Computed values

Crystal	Space group	Case	Theory	Remark	Average volume per atom [Å^3/atom]	lab value
TaTi3C4	Cmmm	-	r²SCAN	-	10.4	-
ordered Mg0.75Zn0.25S	P4/mmm	-	SevenNet-l3i5 (machine-learned potential)	-	17.6	-
Sn4CGe3	P-4m2	-	PET-OMat-S (machine-learned potential)	-	26.1	-
InSn	P21/m	-	PET-OMat-S (machine-learned potential)	doubtful: it relaxed to a cell whose proportions differ from the given one's by over 8%	28.0	-
Pt3Au	P-6m2	-	PET-OMat-S (machine-learned potential)	-	16.2	-
Sc2Ru3Ir	R-3m	-	GGA-PBEsol	-	16.0	-
CaZnCu	P4/nmm	-	GGA-PBEsol	-	19.8	-
Ni3Al2Sn	P-3m1	-	LDA	-	12.6	-
Gd2N	R-3m	-	r²SCAN	-	22.1	-
Zr2TiCu	P42/mmc	-	r²SCAN+SOC	-	18.5	-
Cd2ZnHgTe4	Pm	-	OFR2	-	32.6	-
ordered Mg0.4Hg0.6S	R-3m	-	PET-OMat-S (machine-learned potential)	-	20.3	-
CsKPF6	P3m1	-	LDA	doubtful: it relaxed to a cell whose proportions differ from the given one's by over 8%	14.8	-
ScAt3	Cmcm	-	rVV10	-	40.2	-
Rh3CuAl2	P4/mmm	-	HSE	-	13.0	-
CrSi2-type TaGe2	-	-	HSE	-	16.0	volume 15.79 Å³/atom (diffraction)
GeO2	Ima2	under uniaxial strain of -2% in the [100] direction	PET-OMat-S (machine-learned potential)	-	20.1	unstrained GeO2 (P42/mnm): volume 9.26 Å³/atom (diffraction)
LiVF6	C2/m	-1.2% uniaxial strain along [001]	r²SCAN+D3(BJ)	-	12.2	-
PtS2	Fd-3m	-	GGA-PBEsol	-	20.6	PtS2 (P-3m1): volume 18.26 Å³/atom (diffraction)
Hf2InN	R3m	-	MS-B86bl	-	16.7	-
HfMnPdRh	F-43m	-	LDA	-	15.0	-
ZnAt2	P-3m1	-	LDA	-	32.4	-
YCoSi2	Cmcm	-	GGA-PBEsol	-	15.7	-
MgCdZnO3	R3m	-	r²SCAN+rVV10	-	13.1	-